We ran LDA on mohite (dicopper tin trisulfide) (-2.4% uniaxial strain along [010]) and found that its atomic volume is 18.8 Å³/atom. Experimentally, unstrained Cu2SnS3 (Cc) has a volume of 20.11 Å³/atom (diffraction). We ran PBEsol on ilmenite-type manganese metastannate (-0.75% uniaxial strain along [1-100]) and found that its atomic volume is 11.9 Å³/atom. As measured, unstrained MnSnO3 (R-3) has a volume of 12.02 Å³/atom (diffraction). We ran PBE+D3(BJ) on AlB₂P₂Sb (P3m1, #156) (at 10 GPa) and found that its lowest zone-center optical phonon frequency (negative if imaginary) is 84.85 cm⁻¹. We ran LDA on ordered PbGeS₀.₅Se₀.₅Te (Pm, #6) and found that its computed E_g is 0.00 eV.